- Sc2CF2 (space group R-3m), under biaxial strain of +0.75% in the (0001) plane: HSE06+D3 (remark: without LO-TO splitting) highest phonon wavenumber at q = 0 (without LO–TO splitting) 687 cm⁻¹
- Zr2SiGeO8 (space group I-4m2), under biaxial strain of -1% in the (110) plane: r2SCAN (remark: without LO-TO splitting) highest phonon wavenumber at q = 0 (without LO–TO splitting) 989 cm⁻¹
- WNbC2 (space group Pmm2): HISS (remark: without LO-TO splitting) highest phonon wavenumber at q = 0 (without LO–TO splitting) 671 cm⁻¹
- 2H-SnS2, -1% strain applied along the [1-100] axis: rev-vdW-DF2 (remark: without LO-TO splitting) highest phonon wavenumber at q = 0 (without LO–TO splitting) 330 cm⁻¹ [experiment: unstrained SnS2 (P-3m1): highest zone-centre phonon 339 cm⁻¹ (single crystal, room-temperature far-infrared reflectivity)]
- MnCuZn6 (space group P4/mmm), +2% biaxial strain in the (001) plane, other dimensions held: HSE06 (remark: without LO-TO splitting) highest phonon wavenumber at q = 0 (without LO–TO splitting) 190 cm⁻¹
- LiAlI4 (space group I-4), under biaxial strain of -1% in the (100) plane: HSE06 (remark: without LO-TO splitting) highest phonon wavenumber at q = 0 (without LO–TO splitting) 341 cm⁻¹
- Cu2TlAlOSe3 (space group P1): PBEsol (remark: without LO-TO splitting) highest phonon wavenumber at q = 0 (without LO–TO splitting) 658 cm⁻¹
- In4N3Sb (space group P3m1), on the lattice of In4N3As: PBEsol (remark: without LO-TO splitting) highest phonon wavenumber at q = 0 (without LO–TO splitting) 523 cm⁻¹
- La2SSe2 (space group Immm): PBEsol (remark: without LO-TO splitting) highest phonon wavenumber at q = 0 (without LO–TO splitting) 223 cm⁻¹
- InMoO4F (space group C2/m), pressurized to 1.5 GPa: PBEsol (remark: without LO-TO splitting) highest phonon wavenumber at q = 0 (without LO–TO splitting) 984 cm⁻¹
- FrCs3Br4 (space group Cmmm): r2SCAN (remark: without LO-TO splitting) highest phonon wavenumber at q = 0 (without LO–TO splitting) 84 cm⁻¹
- InB3P3As (space group P3m1): HSE06 (remark: without LO-TO splitting) highest phonon wavenumber at q = 0 (without LO–TO splitting) 815 cm⁻¹
- alpha′-Ag3In (space group Pm-3m): PET-MAD-S 1.6 (machine-learned potential) (remark: without LO-TO splitting) highest phonon wavenumber at q = 0 (without LO–TO splitting) 145 cm⁻¹
- K2NaIrH6 (space group Fm-3m), under biaxial strain of +1.6% in the (110) plane: r2SCAN (remark: without LO-TO splitting) highest phonon wavenumber at q = 0 (without LO–TO splitting) 2022 cm⁻¹
- ordered VS1.5Te0.5 (space group P3m1), in the Ge2S3Te lattice: rVV10 (remark: without LO-TO splitting) highest phonon wavenumber at q = 0 (without LO–TO splitting) 310 cm⁻¹
- CaSnF6 (space group Fm-3m): LDA (remark: without LO-TO splitting) highest phonon wavenumber at q = 0 (without LO–TO splitting) 636 cm⁻¹